Calculated properties

Hf3NbC2N2 (space group P-6m2), on the lattice of Hf3ZrC2N2 | r²SCAN | calculated electronic band gap: 0.00 eV
wolframite-type ScNbO4 (space group P2/c) | r²SCAN | calculated electronic band gap: 4.00 eV [experiment: band gap 4.8 eV (monoclinic wolframite-type, powder, UV-vis diffuse reflectance)]
Rb2Cs2HgP2 (space group R-3m) | DD-RSH-CAM | calculated electronic band gap: 1.85 eV
AlIn3O6 (space group R3) | LDA | calculated electronic band gap: 1.76 eV